{"formula": "cubic diamond (carbon)", "case": "r²SCAN-relaxed geometry", "experiment": "smallest direct gap 7.3 eV (ultraviolet reflectance with Kramers-Kronig analysis)", "xc": "HSE06", "calculated E_g^dir [eV]": 7.00}
{"formula": "stage-1 rubidium graphite", "experiment": "a = 4.95, c = 22.78 Å (on the paper's own axes)", "xc": "r2SCANh", "unit cell dimension a [Å]": 4.947, "lattice constant b [Å]": 8.569, "unit-cell parameter c [Å]": 22.379}
{"formula": "chalcopyrite lithium gallium ditelluride", "xc": "PBE+D3", "mean atomic volume [A^3/atom]": 28.9}
{"formula": "orthorhombic disilver chromate", "experiment": "band gap 1.69 eV (orthorhombic, powder, 300 K, UV-vis diffuse reflectance)", "xc": "PBE+D3", "remark": "D3 may have made this false", "calculated band gap E_g [eV]": 1.27}
{"formula": "CoPS3 (cobalt thiophosphate)", "sg": "C2/m", "xc": "r2SCAN+D4", "mean atomic volume [A^3/atom]": 19.0}
{"formula": "hessite (disilver telluride)", "experiment": "a = 8.162, b = 4.467, c = 8.973 Å (monoclinic beta phase, P21/c setting, on the paper's own axes)", "xc": "r2SCAN", "unit cell dimension a [Å]": 8.003, "lattice constant b [Å]": 4.496, "unit-cell parameter c [Å]": 9.062, "β [°]": 121.97}
{"formula": "YAB (yttrium aluminium borate)", "sg": "R32", "xc": "r2SCAN", "energy required to separate the solid into free neutral atoms [eV atom⁻¹]": 6.77}
{"formula": "layered perovskite distrontium titanate", "case": "r²SCAN-relaxed geometry", "xc": "HSE06", "calculated E_g^dir [eV]": 3.71}